{"compound": "NiGaAlO4", "space_group": "Imma", "method": "DD-RSH-CAM", "remark": "not the ground state", "calculated maximum bandgap in the neighbourhood of the Fermi energy [eV]": 5.369, "calculated gap between the highest occupied and lowest unoccupied levels [eV]": 5.369, "maximum site-projected spin moment [μ_B]": 1.831}
{"compound": "SrAl4O7", "space_group": "C2/c", "method": "revM06", "calculated maximum bandgap in the neighbourhood of the Fermi energy [eV]": 7.343, "calculated gap between the highest occupied and lowest unoccupied levels [eV]": 7.343, "experiment": "SrAl4O7 (C2/c): optical gap = 5.11 eV (powder, doped with 15% Dy3+, combustion synthesis, UV absorption)"}
{"compound": "Al2SiS", "space_group": "I-42d", "system": "Ni on the Al site (Ni_Al), substituted fraction x = 1/32", "method": "DFT (r2SCAN)", "calculated maximum bandgap in the neighbourhood of the Fermi energy [eV]": 0.644, "calculated gap between the highest occupied and lowest unoccupied levels [eV]": 0.644}
{"compound": "In2Ga3AlAs6", "space_group": "Pmm2", "system": "neutral In-on-Ga antisite (In_Ga) (site 2 of 2), 48-atom host supercell", "method": "DFT (r2SCAN)", "calculated maximum bandgap in the neighbourhood of the Fermi energy [eV]": 0.677, "calculated gap between the highest occupied and lowest unoccupied levels [eV]": 0.677}
{"compound": "Sc4C3", "space_group": "I-43d", "system": "Na substituting for Sc, 1 in 16", "method": "LMBJ", "calculated maximum bandgap in the neighbourhood of the Fermi energy [eV]": 0.797, "calculated gap between the highest occupied and lowest unoccupied levels [eV]": 0.000}
{"compound": "delafossite ScCuO2", "space_group": "R-3m", "system": "Mo on the Sc site (Mo_Sc), substituted fraction x = 1/7", "method": "hybrid DFT (HSE06)", "calculated maximum bandgap in the neighbourhood of the Fermi energy [eV]": 2.764, "calculated gap between the highest occupied and lowest unoccupied levels [eV]": 2.764, "experiment": "undoped ScCuO2 (3-layer polytype, R-3m): optical gap = 3.88 eV (powder, UV-vis absorption spectra)"}
{"compound": "Sc6AlN7", "space_group": "Immm", "system": "Hf on the Sc site (Hf_Sc) (site 2 of 3), x_Hf = 16.7%", "method": "hybrid DFT (HSE06)", "calculated maximum bandgap in the neighbourhood of the Fermi energy [eV]": 0.817, "calculated gap between the highest occupied and lowest unoccupied levels [eV]": 0.000}
{"compound": "InAl5Sb6", "space_group": "P3m1", "method": "hybrid DFT (HSE06)", "calculated maximum bandgap in the neighbourhood of the Fermi energy [eV]": 1.455, "calculated gap between the highest occupied and lowest unoccupied levels [eV]": 1.455}